DFT results

MnZn$_{3}$ [Pm-3m] was studied in DFT (LDA) (remark: not the ground state), where its net moment equals 0.42 μB per atom.

GeNiSi [F-43m] was studied in DFT-PBEsol, where its density equals 6.232 g/cm³, its mean distance to the nearest neighbour equals 2.398 Å, its lattice constant a equals 5.539 Å and its mean distance from the Ge site to its 4 nearest neighbours equals 2.398 Å.

Within PBE+D3(BJ), diyttrium triselenide [R-3m] is found to have an energy of formation of -1.85 eV per atom.

Within vdW-DF2, ordered Mg$_{0.5}$Hg$_{0.5}$Se [P3m1] is found to have a volume of 31.2 Å³ per atom.

SrEuTi$_{2}$O$_{6}$ [Fm-3m] was studied in DFT-PBEsol, where its lattice constant a equals 7.774 Å, its density equals 6.098 g/cm³, its mean distance to the nearest neighbour equals 2.104 Å, its shortest distance from O to its first shell of neighbours equals 1.943 Å and its longest distance from O to its first shell of neighbours equals 1.943 Å.

Within DFT-PBE, KScTi$_{2}$O$_{6}$ [I-42m] is found to have a hole mass (harmonic mean over directions) of 1.078 m_e.

Within DFT-PBE, Tm$_{9}$Mn$_{4}$C [Cmcm] is found to have a volume of 21.9 Å³ per atom.

Within PET-MAD-S 1.6 (machine-learned potential), AsBrZn2 [No. 156] is found to have a lowest optical phonon at the zone centre (negative if imaginary) of 49.51 cm⁻¹.

MgSeO4 [Cmcm] was studied in DFT-PBEsol, where its hole mass (harmonic mean over directions) equals 2.039 m_e.

Within SevenNet-0 (machine-learned potential), Na$_{2}$Sn$_{2}$O$_{3}$ [R-3m] is found to have a bulk modulus of 28 GPa.

Within DFT-PBEsol, CsRbGe2Br6 [Pm] is found to have a lowest optical phonon at the zone centre (negative if imaginary) of 13.59 cm⁻¹, a mean electronic relative permittivity of 3.624 and a long-wavelength refractive index (mean over directions) of 1.904.

L12 TiAl3 [Pm-3m] was studied in EAM (force field), where its shear modulus (Hill average) equals 22.77 GPa, its Young's modulus (Hill average) equals 59.33 GPa, its elastic constant C11 equals 71.34 GPa, its elastic constant C12 equals 39.61 GPa, its elastic constant C44 equals 29.00 GPa and its Poisson's ratio (Hill average) equals 0.303. Experimentally, TiAl3 (tI8, I4/mmm) has a shear modulus of 93 GPa (polycrystal, average of single-crystal constants). Experimentally, TiAl3 (I4/mmm) has a Young's modulus of 215 GPa and a Poisson's ratio of 0.16 (single crystal).

Within DFT-r2SCAN, cubic calcium titanium trioxide [Pm-3m] (+1% biaxial strain in the (001) plane) is found to have a volume of 11.6 Å³ per atom. Experiment gives unstrained CaTiO3 (Pnma) a volume of 11.18 Å³/atom (diffraction).

Within DFT-PBE, BaSrZr2O6 [P4/mmm] (at 2 GPa) is found to have a change in volume of -1.280 %.

rutile VO2 [P42/mnm] (started as P21/c) was studied in DFT-PBE, where its volume equals 10.0 Å³ per atom. As measured, it has a volume of 9.77 Å³/atom (diffraction).

Sn2GeSiO8 [I-4] (+1.6% biaxial strain in the (110) plane) was studied in MACE-MPA-0+D3(BJ) (machine-learned potential), where its volume equals 10.4 Å³ per atom.